Computed values

| Crystal | Space group | System | Theory | Remark | Volume [Å³/atom] | observed |
|---|---|---|---|---|---|---|
| tetragonal PbS$_2$ | I4/mcm, No. 140 | - | LDA | - | 22.6 | - |
| triclinic InTe | P$\bar{1}$, No. 2 | - | HSE06+D3(BJ) | - | 29.4 | InTe (Fm-3m): volume = 29.22 Å³/atom (diffraction) |
| orthorhombic Mo$_3$Cr | Immm, No. 71 | +2% biaxial strain in the (001) plane | HSE06 | - | 14.8 | - |
| orthorhombic PbCd$_4$Se$_5$ | Imm2, No. 44 | - | LDA | - | 29.2 | - |
| monoclinic FeNi$_2$Se$_4$ | C2/m, No. 12 | - | r²SCAN | doubtful | 17.8 | - |
| tetragonal CaPdAuP$_2$ | I$\bar{4}$m2, No. 119 | - | PBEsol | - | 17.3 | - |
| Al3PSb2 | Imm2 | - | PBEsol | - | 26.0 | - |
| tetragonal Rh$_2$NiGe | P4/mmm, No. 123 | - | HSE06 | - | 12.8 | - |
| Zr2NiS4 | Cm | - | AM05+U | - | 18.4 | - |
| tetragonal YLaRu$_2$Sn$_2$ | P4mm, No. 99 | - | r²SCAN | - | 24.1 | - |
| orthorhombic WMoN | Imma, No. 74 | - | HSE06 | - | 12.0 | - |
| rhombohedral Cs$_3$TlF$_4$ | R3m, No. 160 | +1% biaxial strain in the (0001) plane | optB88-vdW | - | 25.2 | - |
| elpasolite Cs$_2$NaInBr$_6$ | - | - | TM | - | 33.5 | - |
| tetragonal AuCu$_2$Zn | I$\bar{4}$m2, No. 119 | - | r²SCAN | - | 13.5 | - |
| WPt5 | P-62m | - | HSE06 | - | 15.1 | - |
| Ta | Im-3m | -1% uniaxial strain along [001] | LAK | - | 19.0 | unstrained Ta (Im-3m): volume = 18.01 Å³/atom (diffraction) |
| rhombohedral GeSb$_2$Se$_2$Te$_2$ | R$\bar{3}$m, No. 166 | -1% biaxial strain in the (10-10) plane | HSE06 | - | 26.6 | - |
| cubic BaSnO$_3$ | - | - | r²SCAN | - | 14.1 | volume = 13.87 Å³/atom (diffraction) |
| rhombohedral NaTaO$_3$ | R3c, No. 161 | - | PET-OMat-S (machine-learned potential) | - | 12.2 | NaTaO3 (Pnma): volume = 12.54 Å³/atom (diffraction) |
| tetragonal ordered Hf$_{0.75}$Zr$_{0.25}$C | P4/mmm, No. 123 | - | WC | - | 12.4 | - |
| tetragonal CuPtCd$_4$ | P4/mmm, No. 123 | - | LDA | - | 19.8 | - |
| Y3Al4Ge2 | P-62m | - | PBEsol | - | 19.8 | - |
| Li5HBr3F | Cm | - | r²SCAN | - | 19.2 | - |
| rhombohedral In$_2$Ga$_2$S$_3$Se | R3m, No. 160 | +1% biaxial strain in the (0001) plane | r²SCAN+D3(BJ)+SOC | - | 25.1 | - |